First-principles data

Calculations on a (110) film of InSb (about 14 Å thick, with As for the outermost Sb) with LDA yield a calculated band gap of 0.39 eV.
With PBE0@PBE, we obtain for a (010) thin film of CaF2 (~8 Å thick, outermost F replaced by H) a calculated band gap of 5.46 eV.
Experiment gives bulk GaP0.5As0.5 (alloy, F-43m) a band gap of 2.0 eV (300 K). Calculations on the (11-20) surface of CuPt-ordered GaP0.5As0.5 (8.0 Å slab) with HSE06@PBE yield a calculated band gap of 1.81 eV.
Calculations on ordered Hf0.5Zr0.5N [C2/m] with PW91 yield a calculated band gap of 0.00 eV.